two-layer pseudowollastonite (CaSiO$_{3}$), (001) in-plane biaxial strain of +2%, no out-of-plane cell relaxation; optB86b-vdW; calculated energy gap 4.72 eV
RbAgZnS$_{2}$ in C2/c, cell parameters taken from RbNaZnS$_{2}$; HSE; calculated energy gap 2.06 eV; vs measured: unstrained RbAgZnS2 (alloy, I4/mmm): band gap = 2.05 eV (UV-vis diffuse reflectance)
Hf$_{2}$SnSe$_{6}$ in P$\bar{3}$m1, biaxially strained by +0.5% in the (0001) plane; rSCAN; calculated energy gap 0.78 eV
YScCTe in P-6m2, on the lattice of YScCSe; HISS; calculated energy gap 0.00 eV
4H-SiC, biaxially strained by -1% in the (10$\bar{1}$0) plane; HLE17; calculated energy gap 3.05 eV; vs measured: unstrained SiC (4H, P63mc): band gap = 3.26 eV (below 5 K)
CsScGeBr6 in P312, +3% shear strain between [11-20] and [0001]; GGA-PBEsol; calculated energy gap 2.73 eV
In$_{3}$Ga$_{2}$B$_{2}$Bi$_{7}$ in R3m; HSE; calculated energy gap 0.00 eV
ZnS in R3m; GGA-PBEsol; calculated energy gap 2.12 eV; vs measured: ZnS (sphalerite, F-43m): band gap = 3.6 eV
Sc$_{4}$InYN$_{6}$ in C2/m; DSH; calculated energy gap 2.10 eV
Cd3Y6Al2In in Immm; HSE; calculated energy gap 0.00 eV
Zr$_{3}$Co$_{4}$Zn in R$\bar{3}$m; PBEsol+DMFT; calculated energy gap 0.00 eV
monoclinic BaBiO$_{3}$ in C2/m, biaxially strained by -1% in the (001) plane; HSE; calculated energy gap 0.72 eV
Mo$_{2}$WSi$_{6}$ in C222; PBEsol+SOC; calculated energy gap 0.00 eV
wurtzite ZnSe in P63mc, at 4 GPa; PBE0; calculated energy gap 3.24 eV; vs measured: ZnSe (wurtzite, P63mc) at ambient pressure: band gap = 2.8 eV (300 K, direct)
BaIn2TeSe3 in C2, -3% biaxial strain in the (100) plane; rev-vdW-DF2; calculated energy gap 1.35 eV
ZnTa$_{2}$O$_{6}$ in Imm2; N12; calculated energy gap 2.94 eV; vs measured: ZnTa2O6 (Pbcn): band gap = 4.36 eV